First-principles data

At the SevenNet-0 (machine-learned potential) level, Li2Cd2Ti in P4/m shows a shear modulus (Hill average) of 13.16 GPa, a Young's modulus (Hill average) of 35.24 GPa, an elastic constant C11 of 60.96 GPa, an elastic constant C12 of 21.10 GPa, an elastic constant C13 of 29.09 GPa and an elastic constant C33 of 47.09 GPa.

According to hybrid DFT (HSE06), MnAl in Pmma has a net moment of 1.65 μB/atom.

At the DFT (PBEsol) level, a (100)-cut slab of Rb2MgHF3 (approximately 10 Å in thickness, {100}-oriented with respect to the parent tetragonal axes) shows a lattice constant a of 4.071 Å, a lattice constant b of 13.77 Å and a height between the outermost atoms of 8.210 Å.

At the optB86b-vdW level, TaB in Cmcm shows a density of states within about 0.4 eV of the Fermi level of 0.212 states/eV per atom.

According to PET-OMat-S (machine-learned potential), CsCuBr3 in I4/mmm has a shear modulus (Hill average) of 4.64 GPa, a Young's modulus (Hill average) of 12.14 GPa, an elastic constant C11 of 22.06 GPa, an elastic constant C12 of 7.39 GPa, an elastic constant C13 of 4.62 GPa and an elastic constant C33 of 18.22 GPa.

According to r²SCAN+rVV10, the (001) surface of Ag4Cu in C2/c (4.6 Å slab) has a work function of 4.62 eV.

At the MACE-MPA-0 (machine-learned potential) level, Sc3Co2RhPt6 in C2/m shows a bulk modulus of 188 GPa.

At the hybrid DFT (HSE06) level, the (100) surface of TlCuBiCl6 in C2 (13.8 Å slab) shows a largest spin moment on one atom of 0.673 μB.

According to PET-OMat-S (machine-learned potential), Y3Sc2 in R-3m has an elastic constant C44 of 16.84 GPa, a Poisson's ratio (Hill average) of 0.298, a longitudinal speed of sound in a polycrystal of 3.969 km/s, a transverse speed of sound in a polycrystal of 2.127 km/s and an elastic Debye temperature of 229.8 K.

According to r²SCAN+SOC, the (001) surface of Ti2Ge in I4/mmm (21.4 Å film) has a density of states within about 0.2 eV of the Fermi level of 1.035 states/eV per atom.

At the DFT (r2SCAN) level, Ta2CN in Cmc21 shows a volume of 11.1 Å³/atom.

At the DFT (r2SCAN) level, Pt2PdGe in Fmmm shows a density of states within about 0.4 eV of the Fermi level of 0.326 states/eV per atom.

According to DFT (r2SCAN), InNbO4 in I41/a has a volume of 11.5 Å³/atom. In experiments on InNbO4 (P2/c), the volume is 11.96 Å³/atom (diffraction).

At the EAM (force field) level, the (11-20) surface of FeCo7 in P-6m2 (3.7 Å film) shows a surface energy of 2.25 J/m2.

According to HSE12s, Ta4V2Si5 in C2/c has a density of states within about 0.4 eV of the Fermi level of 0.409 states/eV per atom.

According to HSE12, Ni3Pb in Pm-3m has a computed band gap of 0.00 eV.